First-principles data

We ran DFT (r2SCAN) on lanthanum magnesium titanium oxide (La$_6$Mg$_5$Ti$_5$O$_{24}$) [P$\bar{1}$] and found that its calculated density is 5.51 g cm⁻³, its energy relative to competing phases is 58 meV per atom and its cohesive energy is 6.52 eV/atom.
We ran r2SCAN+U+rVV10 on ferrous chloride [I$\bar{4}$2d] and found that its mean atomic volume is 25 Å3/atom. Experimentally, FeCl2 (R-3m) has a volume of 21.91 Å³/atom (diffraction).
We ran DFT (r2SCAN) on ZrSi2N4 [P21] and found that its magnetic moment is 0.0 μ_B/atom.
We ran r2SCAN+rVV10 on NbSeO$_4$ [Pmm2] and found that its magnetic moment is 0.0 μ_B/atom.
When anti-Ruddlesden-Popper Ba$_4$Sb$_2$O is calculated with hybrid DFT (HSE06), the calculated min. direct gap is 1.19 eV.
We ran DFT (r2SCAN) on SbO2 [P-6m2] and found that its magnetic moment is 0.0 μ_B/atom.
When tin vanadium fluoride (SnVF$_4$) [P2$_1$/c] is calculated with r2SCAN+U+rVV10, the max. atomic moment is 2.23 Bohr magnetons, the J$_s$ is 0.00 T and the energy advantage of parallel spin alignment over the best alternative arrangement is -3 meV per magnetic atom.
We ran r2SCAN+rVV10 on copper mercury oxide (Cu$_2$Hg$_2$O$_5$) [P4$_2$/m] (remark: the magnetic order is undecided) and found that its max. atomic moment is 0.07 Bohr magnetons, its J$_s$ is 0.00 T, its absolute value of the spin polarization at E$_F$ is 30 % and its energy advantage of parallel spin alignment over the best alternative arrangement is 1 meV per magnetic atom.